Simulation summary

crystal, symmetry, case, theory, remark, result, experimental value
Mo, -, -, r2SCAN, -, DOS within ~0.2 eV of E_F 0.539 states/eV per atom; ⟨v_F⟩ 8.463 10⁵ m/s, -
GaSc2YN4, "R3m, no. 160", -, PBE, -, average volume per atom 11.8 A^3/atom, -
chalcopyrite CdSiAs2, -, -, optB88-vdW, -, "theoretical direct gap E_g,dir 0.256 eV", "band gap = 1.55 eV (chalcopyrite, at Γ)"
HgGdCsSe3, "Cmcm, no. 63", -, PBE+U, -, lattice parameter a 4.346 angstrom; b-axis lattice constant 16.38 angstrom; unit-cell parameter c 11.25 angstrom, "a = 4.238, b = 15.73, c = 11.011 Å (153 K, diffraction, on the paper's own axes)"
ordered GaP0.8As0.2, "I-4m2, no. 119", -, WC, -, m_h* (harmonic average over directions) 0.180 m_0, -
GeSi3C3Sn, "P3m1, no. 156", -, GFN1-xTB (tight binding), -, DOS within ~0.2 eV of E_F 0.064 states/eV per atom; Voigt–Reuss–Hill shear modulus 59.05 GPa; E_VRH 155.1 GPa; elastic constant C11 236.9 GPa; elastic constant C12 72.35 GPa; elastic constant C13 84.26 GPa, -
ordered Sn0.125Si0.875C, "Pm, no. 6", shear strain of +4.5% between the [010] and [001] directions, PBE, -, min. optical phonon freq. at Γ (imag. as negative) 120.4 cm-1; ε_∞ (isotropic average) 7.545; orientationally averaged refractive index in the long-wavelength limit 2.747, -
GeBi3SbTe7, "P3m1, no. 156", "+3% biaxial strain parallel to (0001), zero out-of-plane strain", rev-vdW-DF2, -, average nearest-neighbor distance 3.111 angstrom; shortest Ge–X distance (X in the first shell) 3.068 angstrom; d_max from Ge to its first coordination shell 3.079 angstrom, -
InAl5As6, "P31m, no. 157", -, r2SCAN, without LO-TO splitting, highest optical phonon frequency at Γ 362 cm-1, -
NaMo6Se8, R-3, +3% biaxial strain in the (10-10) plane, PBEsol, -, DOS within ~0.4 eV of E_F 0.513 states/eV per atom; strain energy E_s 8.072 meV atom⁻¹; mean in-plane normal stress in the tension-positive convention 2.299 GPa, -
CdCu, "Pm-3m, no. 221", "biaxial ε_∥ = +1.5%, (001) plane", PBEsol, -, average volume per atom 15.4 A^3/atom, -
Al10CoMo, "R-3, no. 148", "biaxial ε_∥ = +1.6%, (0001) plane", EAM (force field), doubtful: it relaxed to a cell whose proportions differ from the given one's by over 8%, average volume per atom 16.6 A^3/atom, -
ordered SnSe1.25Te0.75, "Cm, no. 8", -, PBE+D3(BJ), -, calculated density 6.031 g/cm³; average nearest-neighbor distance 2.755 angstrom; lattice parameter a 24.41 angstrom; b-axis lattice constant 4.270 angstrom; unit-cell parameter c 6.882 angstrom; angle β between the conventional lattice vectors a and c 105.9 degrees, -
cubic PbF2, -, "biaxial ε_∥ = +1.5%, (111) plane", LAK, -, theoretical band gap E_g 5.01 eV, "unstrained PbF2 (cubic, Fm-3m): band gap = 5.0 eV"
antiperovskite ZnMn3C, -, magnetic moments reversed on every other (111) plane, PBE, -, magnetization M 0.00 μB/atom, "ZnMn3C (cubic perovskite, Pm-3m): saturation moment per atom = 0.942 μB (ferromagnetic cubic phase, extrapolated from 231 K)"
GaAlO3, R3c, +1.6% biaxial strain in the (0001) plane, HSE06@PBE, -, theoretical band gap E_g 5.01 eV, "GaAlO3 (alloy, R-3c): band gap = 6.45 eV (film, XPS energy-loss onset)"
In5N2As3, "C2, no. 5", "biaxial ε_∥ = -1%, (001) plane", LDA, -, average volume per atom 21.6 A^3/atom, -
ordered YIn0.5Ga0.5O3, "P-6m2, no. 187", "+2% strain along the [1-100] axis, no transverse cell relaxation", PBEsol, -, theoretical band gap E_g 2.20 eV, -
ordered MnHf0.5Ti0.5O3, "R3, no. 146", "+1% biaxial strain parallel to (0001), zero out-of-plane strain", PBEsol, -, magnetization M 0.00 μB/atom, -
wurtzite MgO, P63mc, -, GW (G0W0 from PBEsol), -, "theoretical direct gap E_g,dir 5.693 eV", "MgO (magnesia, Fm-3m): band gap = 7.8 eV"
AgInO, "Cmme, no. 67", -, PBEsol+U, doubtful, DOS within ~0.2 eV of E_F 0.070 states/eV per atom, -
Mn2CoFe, "Fm-3m, no. 225", in the FeCoPd2 lattice, PBEsol, doubtful, DOS within ~0.2 eV of E_F 1.032 states/eV per atom; ⟨v_F⟩ 2.325 10⁵ m/s; spin polarization near E_F 81.32 %, -
Bi-V, -, -, PBE+D4, doubtful, ΔE relative to Cmce 41.95 meV atom⁻¹, -
LuLaB6C6, "R3m, no. 160", -, PW91, -, DOS within ~0.4 eV of E_F 0.214 states/eV per atom, -
Cu3TaS4, P-43m, on the lattice of Cu3TaSe4, PBE, -, min. optical phonon freq. at Γ (imag. as negative) 73.40 cm-1; ε_∞ (isotropic average) 5.485; orientationally averaged refractive index in the long-wavelength limit 2.342; birefringence (n_e − n_o) 0.000, "Cu3TaS4 (P-43m): refractive index = 2.45 (film, at 477 nm, optical interference fringes)"
Al4NP2As, Amm2, at 8 GPa, PBE, -, theoretical band gap E_g 0.00 eV, -
FePt, R-3m, -, PBEsol, -, average volume per atom 13.6 A^3/atom, FePt (P4/mmm): volume = 13.80 Å³/atom (diffraction)
VInC2, "P3m1, no. 156", under uniaxial strain of -2% in the [0001] direction, PET-MAD-S 1.6 (machine-learned potential), -, average volume per atom 13.6 A^3/atom, -
ordered GaP0.6As0.4, "Cm, no. 8", in the In5P3As2 lattice, PBEsol, -, average nearest-neighbor distance 2.551 angstrom; average Ga-site bond length (4 nearest neighbors) 2.582 angstrom, -
R-phase FeBiO3, -, -, HSE06, -, "theoretical direct gap E_g,dir 3.478 eV; largest local spin magnetic moment μ_spin 4.118 μB", "ordered moment = 3.8 μB (for Fe, approximate)"
CaAsTe3, R-3, -, r2SCAN+D3(BJ)-ATM, doubtful, m_h* (harmonic average over directions) 0.440 m_0, -
CrPSe4, -, "two-dimensional (2D) nanosheet, biaxial in-plane strain ε = +6%", PBE, -, largest local spin magnetic moment μ_spin 2.757 μB, -